GePb8C in R3m by r2SCAN → volume 35 Å^3/atom
C<sub>7</sub>H<sub>5</sub>Br<sub>2</sub>NO<sub>2</sub> in P-1, -1.5% uniaxial deformation along [001] by r2SCAN+D3(BJ) → volume 12 Å^3/atom; vs expt.: unstrained C7H5Br2NO2 (P-1): volume 12.35 Å³/atom (293 K, diffraction)
TiTaNbMo<sub>6</sub> in P312, +1.5% isotropic strain within the (0001) plane by PBEsol → volume 16 Å^3/atom
Cu<sub>2</sub>ZnGaTe<sub>4</sub> in I-4, -0.5% uniaxial deformation along [100] by HSE06 → volume 27 Å^3/atom
C<sub>3</sub>H<sub>12</sub>AlN in R3m, under an applied pressure of 2 GPa by HSE06+D3 → volume 8 Å^3/atom
C<sub>31</sub>H<sub>19</sub>N<sub>3</sub> in Cc, -1% isotropic strain within the (001) plane by r2SCAN+D3(BJ) → volume 10 Å^3/atom; vs expt.: unstrained C31H19N3 (Cc): volume 10.31 Å³/atom (102 K, diffraction)
Ni<sub>6</sub>AgCu in C2/m by EAM (force field) → volume 12 Å^3/atom
Cu<sub>2</sub>CdSiS<sub>4</sub> in I-42m by r2SCAN → volume 19 Å^3/atom; vs expt.: Cu2CdSiS4 (Pmn21): volume 19.24 Å³/atom (diffraction)
tetragonal Cu<sub>3</sub>AsS<sub>4</sub>, under an applied pressure of 1.5 GPa by PBEsol → volume 18 Å^3/atom; vs expt.: Cu3AsS4 (Pmn21) at ambient pressure: volume 18.27 Å³/atom (diffraction)
La<sub>2</sub>ScO<sub>2</sub> in I4/mmm by MACE-MPA-0 (machine-learned potential) (remark: doubtful: it relaxed to a cell whose proportions differ from the given one's by over 8%) → volume 26 Å^3/atom
BaPdSn2 in Cmcm by r2SCAN → volume 28 Å^3/atom
HgCuSSe in P3m1 by PBEsol → volume 22 Å^3/atom
TaW<sub>7</sub> in C2/m, -0.8% uniaxial deformation along [100] by EAM (force field) → volume 16 Å^3/atom
PtAgF<sub>6</sub> in R-3, P-1 starting geometry by PBEsol → volume 14 Å^3/atom
Cu<sub>2</sub>SiS<sub>2</sub>Se in Imm2 by r2SCAN → volume 19 Å^3/atom
Sr<sub>2</sub>CoCuP<sub>2</sub> in P-6m2 by PBEsol → volume 20 Å^3/atom